DFT results

According to MACE-MPA-0 (machine-learned potential), TaIr₂ in No. 227 has a longitudinal speed of sound in a polycrystal of 4.911 km/s, a transverse speed of sound in a polycrystal of 2.309 km/s and an elastic Debye temperature of 307.1 K.
According to TM, BeZn₂Se₂Te in No. 156 (+0.75% biaxial strain parallel to (101̄0)) has a mean electron mass of 0.14 m_e.
According to r2SCAN+D3(BJ), C₁₀H₆S₂ in No. 2 (under 1 GPa) has a volume of 10.4 Å³/atom. In experiments on C10H6S2 (P-1) at ambient pressure, the volume is 11.80 Å³/atom (298 K, diffraction).
According to r2SCAN, VWB2 in Amm2 has a volume of 9.7 Å³/atom.
At the r2SCAN level, PbHg₂ZnSe₄ in No. 160 shows a hole mass (harmonic mean over directions) of 0.297 m_e.
At the PET-MAD-S 1.6 (machine-learned potential) level, Hf₃NbO₈ in No. 65 shows a volume of 10.6 Å³/atom.
At the PBEsol level, ordered Sn₀.₅Ge₂Si₀.₅N₄ in No. 82 (remark: without LO-TO splitting) shows a top optical phonon of 857 cm-1.
According to evGW0@r2SCAN, C₂HgN₂O₂ in No. 64 has a calculated band gap of 6.43 eV. When C2HgN2O2 (Cmce) is measured, the optical gap is 4.4 eV (optical measurement).
At the HSE06+D3(BJ) level, C₁₄H₁₂Ag₂F₆N₄S₄ in No. 2 (remark: doubtful: the cell isn't fully relaxed) shows a calculated smallest direct gap of 2.625 eV.
According to PET-OMat-S (machine-learned potential), SnSi6C3Ge4 in Cm (-0.75% uniaxial strain along [100]) has a volume of 16.6 Å³/atom.
According to rev-vdW-DF2, ordered Hf₀.₂Ti₀.₈N in No. 139 has a density of states within about 0.2 eV of the Fermi level of 0.422 states/eV per atom.
At the PET-OMat-S (machine-learned potential) level, ZrRu₆Si₅ in No. 65 shows an energy of formation of -0.63 eV/atom.
At the r2SCAN level, SrCa3O12 in C2 shows a mean electron mass of 1.52 m_e.
According to revPBE0, PbGe₂SSe₂ in No. 44 has a calculated smallest direct gap of 1.321 eV.
According to PET-MAD-S 1.6 (machine-learned potential), Au₃Cu in No. 221 (-2% biaxial strain parallel to (111)) has a volume of 16.0 Å³/atom. In the lab, unstrained Au3Cu (Pm-3m) shows a volume of 15.58 Å³/atom (diffraction).
At the r2SCAN level, MnAgCuAl in No. 216 (-2% biaxial strain parallel to (001)) shows a calculated band gap of 0.00 eV.
At the r2SCAN level, Cr₆In₆P₂N in No. 12 shows a density of states within about 0.4 eV of the Fermi level of 0.497 states/eV per atom, a spin polarisation near the Fermi level of -1.62 % and a largest spin moment on one atom of 3.146 μB.
According to PBEsol, CaHfSiO₅ in No. 15 (remark: doubtful) has a hole mass (harmonic mean over directions) of 1.287 m_e.
At the PBEsol level, La₄IrRh₃Au₂ in No. 8 (+0.75% uniaxial deformation along [100]) shows a volume of 22.4 Å³/atom.
According to SevenNet-l3i5 (machine-learned potential), LaAg₃AuSi₂ in No. 38 has a lowest optical phonon at the zone centre (negative if imaginary) of 57.08 cm⁻¹.
According to LDA, MgIrRhAl in No. 216 has a density of states within about 0.2 eV of the Fermi level of 0.256 states/eV per atom and a mean Fermi velocity of 9.619 10⁵ m/s.
According to SevenNet-0+D3(BJ) (machine-learned potential), CFN in No. 107 (remark: without LO-TO splitting) has a top optical phonon of 2453 cm-1.
At the PBEsol level, ScNbMnFe in No. 216 shows a density of states within about 0.2 eV of the Fermi level of 0.918 states/eV per atom, a mean Fermi velocity of 3.042 10⁵ m/s, a spin polarisation near the Fermi level of -38.20 %, a shear modulus (Hill average) of 70.46 GPa, a Young's modulus (Hill average) of 187.0 GPa and an elastic constant C11 of 326.7 GPa.
According to PBEsol, Fe₃Ir in No. 123 (+2.4% biaxial strain parallel to (001)) has a net moment of 2.19 μB/atom.